Simulation summary

Ag₅AsS₄ (Cmc2₁, no. 36) by DFT (PBE) -> volume per atom 22.2 Å³/atom
LiYTe2 (I-42d) by HSEsol -> formation enthalpy -1.26 eV/atom
Tl₃RbS₄ (P4/mcc, no. 124) by r2SCAN+rVV10 -> ρ 6.45 g/cm³, cohesive energy per atom 3.09 eV/atom
AlZnPS (R3, no. 146) by r2SCAN meta-GGA -> ρ 2.84 g/cm³, E_hull (compound itself excluded from the hull) 144 meV per atom, cohesive energy per atom 3.57 eV/atom
CrO (R-3m) by HSE06 hybrid DFT -> theoretical minimum vertical gap between the valence and conduction bands 0.68 eV, ρ 4.95 g/cm³
BaO (P6₃/mmc, no. 194) by DFT (PBE) -> net magnetization 0.00 Bohr magnetons per atom
SnTi₃ (Cmcm, no. 63), non-spin-polarized by DFT (PBE) -> modulus of rigidity 52 GPa, elastic modulus 135 GPa
PbCl2·2H2O (P1) by r2SCAN+rVV10 -> volume per atom 15.4 Å³/atom
HgBaF₄ (I4/mcm, no. 140) by r2SCAN+rVV10 -> ρ 6.59 g/cm³, E_hull (compound itself excluded from the hull) 34 meV per atom, cohesive energy per atom 3.99 eV/atom
TlAuNa₂ (P6₃/mmc, no. 194) by r2SCAN meta-GGA -> ρ 7.54 g/cm³, E_hull (compound itself excluded from the hull) -6 meV per atom, cohesive energy per atom 2.17 eV/atom, total DOS at the Fermi energy 0.37 per eV per atom
Ru₃MnBa₂As₄ (P4/nmm, no. 129) by r2SCAN meta-GGA -> net magnetization 0.00 Bohr magnetons per atom
YAgCs₂I₆ (Fm3̄m, no. 225) by r2SCAN meta-GGA -> ρ 4.60 g/cm³, E_hull (compound itself excluded from the hull) 18 meV per atom, cohesive energy per atom 3.04 eV/atom
UB (C2/m, no. 12) by DFT (PBE) -> ρ 15.57 g/cm³, E_hull (compound itself excluded from the hull) 47 meV per atom, cohesive energy per atom 6.66 eV/atom, total DOS at the Fermi energy 1.01 per eV per atom
Th₂EuSrP₄ (I4̄m2, no. 119) by r2SCAN meta-GGA -> ρ 6.43 g/cm³, E_hull (compound itself excluded from the hull) 30 meV per atom, cohesive energy per atom 5.31 eV/atom, total DOS at the Fermi energy 0.46 per eV per atom
V₃O₅ (Cmcm, no. 63) by r2SCAN+U -> maximum local magnetic moment 1.44 μ_B, μ0M 0.65 T, absolute spin polarisation at the Fermi level 100 %, energetic preference for ferromagnetism over the lowest-lying alternative ordering 8 meV per magnetic atom [measured: V3O5 (P2/c): ordered moment = 0.67 μB (for V, 1.5 K, neutron powder diffraction)]
LiBF₄ (Cc, no. 9) by HSE06 hybrid DFT -> theoretical minimum vertical gap between the valence and conduction bands 10.41 eV